Calculated properties

Measurements on ZnP2 (P21/c) find a density of 3.55 g/cm³ (β, monoclinic) and a bulk modulus of 64.5 GPa (single crystal, ultrasonic velocities). Measurements on ZnP2 (P43212) find a shear modulus of 39.3 GPa (by ultrasound, on a single crystal). At the r2SCAN meta-GGA level, beta-zinc diphosphide (P2<sub>1</sub>/c, No. 14) shows a G of 47.1 GPa, a Young's modulus E of 117 GPa, a Poisson ratio (ν) of 0.24, a crystal density of 3.59 g/cm^3, a bulk modulus of 75.5 GPa and a Ranganathan–Ostoja-Starzewski anisotropy index of 0.38. At the r2SCAN meta-GGA level, tetragonal Y<sub>2</sub>NiCuC (P4/mmm, No. 123) shows a G of 52.5 GPa, a Young's modulus E of 136 GPa, a Poisson ratio (ν) of 0.29, a crystal density of 5.87 g/cm^3, a bulk modulus of 108 GPa and a Ranganathan–Ostoja-Starzewski anisotropy index of 1.2. According to r2SCAN meta-GGA, orthorhombic Ti<sub>3</sub>V<sub>3</sub>Ir<sub>2</sub> (Pmm2, No. 25) has a G of 90.0 GPa, a Young's modulus E of 236 GPa, a Poisson ratio (ν) of 0.31, a crystal density of 9.76 g/cm^3, a bulk modulus of 207 GPa and a Ranganathan–Ostoja-Starzewski anisotropy index of 0.16. At the r2SCAN+U level, rhombohedral MnZr(BO<sub>3</sub>)<sub>2</sub> (R-3, No. 148) shows a G of 66.9 GPa, a Young's modulus E of 174 GPa, a Poisson ratio (ν) of 0.30, a crystal density of 4.21 g/cm^3, a bulk modulus of 141 GPa and a Ranganathan–Ostoja-Starzewski anisotropy index of 0.85.